1. BS2 in P21/c, C substituting for B (site 2 of 2), 1 in 8: HSE06+D3(BJ) calculated largest energy gap near the Fermi level 1.719 eV, calculated occupied-unoccupied gap 1.719 eV, total spin moment per cell 1 μ_B, max. atomic spin moment m_s 0.343 μ_B
2. monoclinic Ga6InP3Sb4 in Cm, No. 8: M08-SO (remark: doubtful) calculated largest energy gap near the Fermi level 1.409 eV, calculated occupied-unoccupied gap 1.409 eV
3. orthorhombic Al2BAs3 in Imm2, No. 44, neutral B vacancy defect (Vac_B), calculated in a cell of 30 atoms: HSE calculated largest energy gap near the Fermi level 1.276 eV, calculated occupied-unoccupied gap 0.000 eV
4. MgCu2SiS4 in Pmn21, Sb substituting for Mg, 1 in 4: HSE calculated largest energy gap near the Fermi level 1.200 eV, calculated occupied-unoccupied gap 1.200 eV, total spin moment per cell 1 μ_B, max. atomic spin moment m_s 0.342 μ_B; vs measured: undoped MgCu2SiS4 (Pmn21): band gap 3.2 eV (powder, UV/Vis/NIR diffuse reflectance)
5. triclinic Al2In4P5Sb in P1, No. 1: DD-r2SCANH calculated largest energy gap near the Fermi level 1.525 eV, calculated occupied-unoccupied gap 1.525 eV
6. scheelite LuPO4: HSE calculated largest energy gap near the Fermi level 7.876 eV, calculated occupied-unoccupied gap 7.876 eV; vs measured: LuPO4 (I41/amd): band gap 8.3 eV
7. tetragonal In2Ba2O5 in P4/mmm, No. 123, Hg-on-In substitution (Hg_In), 1/8 substitution: HSE (remark: doubtful) calculated largest energy gap near the Fermi level 0.709 eV; vs measured: In2Ba2O5 (Ima2): optical gap 2.94 eV (at an unstated temperature, by diffuse reflectance spectroscopy, on a polycrystal)
8. monoclinic Pt2Sn2S7Te in Cm, No. 8, neutral antisite Pt on the S sublattice (Pt_S) (site 5 of 5), calculated in a cell of 24 atoms: vdW-DF-C09 calculated largest energy gap near the Fermi level 0.645 eV, calculated occupied-unoccupied gap 0.645 eV